Calculated properties

Compound & Symmetry & System & Method & Remark & Result & experiment \\
\hline
TiTaC$_2$ & P4/mmm & - & r²SCAN & - & D(E) averaged from about 0.2 eV below to about 0.2 eV above E$_F$ 0.282 states/eV per atom; mean carrier speed at the Fermi energy 7.268 10⁵ m/s & - \\
BaSr2Mn2O5 & Immm & - & r²SCAN & - & net spin moment 0.77 μB per atom & - \\
PtPdSi & F-43m & - & r²SCAN & without LO-TO splitting & top zone-centre optical mode 323 cm-1 & - \\
PdNiSi & F-43m & - & vdW-DF-cx & - & V/N 14.3 Å3/atom & - \\
Tl3AsS3 & R3m & +2.25% shear strain between [0001] and [11-20] & GLLB-SC & - & effective mass of electrons 0.38 m0 & - \\
K$_4$CuAlF$_8$ & C2/m & -3% (001) biaxial strain & PBEsol & doubtful & strain energy E$_s$ 9.396 meV atom⁻¹ & - \\
CuPt-ordered Ga$_{0.5}$Al$_{0.5}$As & - & - & PBE & - & aggregate shear-wave velocity V$_S$ 3.047 km s⁻¹; Debye temperature (elastic) 350.4 K & - \\
Au7Ag3Sn2Bi3 & P3m1 & at 3 GPa & TPSS & - & calculated E$_{gap}$ 0.00 eV & - \\
Ba$_2$CuS$_3$ & P$\bar{6}$ & under an applied pressure of 1.5 GPa & PBEsol & - & calculated E$_{gap}$ 0.00 eV & - \\
rock-salt CaS & - & uniaxially strained by +2% along [001] & PBE & - & volumetric mass density 2.530 g cm⁻³; average nearest-neighbour interatomic distance 2.849 Å; shortest S–neighbor distance in the first coordination shell 2.849 Å; maximum first-shell S–neighbour separation r$_{max}$ 2.915 Å; mean transverse normal strain -0.313 % & unstrained CaS (oldhamite, Fm-3m): density = 2.59 g/cm³ (calculated from X-ray cell) \\
InGa3N4 & P3m1 & - & GW (G0W0@PBE) & - & calculated minimum direct energy gap 1.229 eV & In0.25Ga0.75N (alloy, wurtzite, P63mc): band gap = 2.71 eV (film, spectroscopic ellipsometry) \\
SrCuN & P6$_3$/mmc & - & vdW-DF2 & - & stiffness matrix element C44 36.89 GPa; isotropic Poisson ratio (VRH) 0.328; longitudinal sound speed in the polycrystalline material 4.578 km s⁻¹; aggregate shear-wave velocity V$_S$ 2.317 km s⁻¹; Debye temperature (elastic) 301.8 K & - \\
LiNb$_2$O$_5$ & Cmmm & - & MACE-MPA-0 (machine-learned potential) & - & V/N 12.8 Å3/atom & - \\
LaLuAl2O6 & I-42m & - & AM05 & - & harmonic mean of the directional hole effective masses 1.070 m0 & - \\
HfTi$_2$V$_2$N$_5$ & R$\bar{3}$m & uniaxially strained by -0.8% along [0001] & PET-OMat-S (machine-learned potential) & - & V/N 9.7 Å3/atom & - \\
Ca$_6$PAsCl$_6$ & P4/mmm & - & PBEsol & - & E$_f$ -2.06 eV/atom & - \\
Cs$_2$ZrF$_4$Br$_2$ & P4/mmm & +2% strain along [001], no Poisson relaxation & PET-MAD-S 1.6 (machine-learned potential) & - & strain energy E$_s$ 0.630 meV atom⁻¹; uniaxial normal stress (compression negative) 0.396 GPa & - \\
In$_3$AlPAs$_3$ & P3m1 & - & MS2 & - & V/N 26.1 Å3/atom & - \\
TaSnSi$_8$C$_{10}$ & R3m & - & PBE & - & D(E) averaged from about 0.4 eV below to about 0.4 eV above E$_F$ 0.101 states/eV per atom & - \\
CoNi$_2$Sn$_6$ & Immm & - & vdW-DF-cx & - & calculated E$_{gap}$ 0.00 eV & - \\
CoPd$_3$Si$_4$ & Pm & - & PET-OMat-S (machine-learned potential) & without LO-TO splitting & top zone-centre optical mode 399 cm-1 & - \\
VTiNbO6 & Cm & - & r²SCAN & - & maximum spin magnetic moment on a single atom 1.731 μB & - \\
TaMnFe & Amm2 & - & PET-OMat-S (machine-learned potential) & without LO-TO splitting & top zone-centre optical mode 331 cm-1 & - \\
In$_4$AsN$_3$ & P$\bar{4}$3m & uniaxially strained by +0.75% along [001] & PBE & - & V/N 18.9 Å3/atom & - \\
CaLaBi$_2$O$_6$ & Fm$\bar{3}$m & in the CaLaTi$_2$O$_6$ lattice & optB88-vdW & doubtful & D(E) averaged from about 0.2 eV below to about 0.2 eV above E$_F$ 0.696 states/eV per atom & - \\
ordered Bi$_2$S$_{1.5}$Te$_{1.5}$ & - & 2D slab, ΔL/L$_0$ = +3% along the in-plane direction orthogonal to a shortest lattice vector, other dimensions clamped & LDA & - & effective mass of electrons 0.11 m0 & - \\
Ge3Si3N8 & P-6 & - & AM05 & - & effective mass of electrons 0.37 m0 & - \\
RbMgScN$_2$ & P$\bar{4}$m2 & - & PBE & - & bulk modulus K 46 GPa & - \\
Sn$_2$Si$_3$CGe$_4$ & R3m & +1.5% (0001) biaxial strain & PBE & - & V/N 22.8 Å3/atom & - \\
Cu4PtNi2Al & R-3m & - & EAM (force field) & - & V/N 12.3 Å3/atom & - \\
ScNb$_2$VB$_4$ & P1 & ordered P1 structure with 59% unlike-atom pairs & vdW-DF-cx & doubtful: it includes the strain energy of another functional's geometry & total-energy difference E − E(ordered Amm2) -15.87 meV atom⁻¹ & - \\
ordered SiS$_{0.5}$Se$_{1.5}$ & C2 & - & PBEsol & - & calculated E$_{gap}$ 2.28 eV & - \\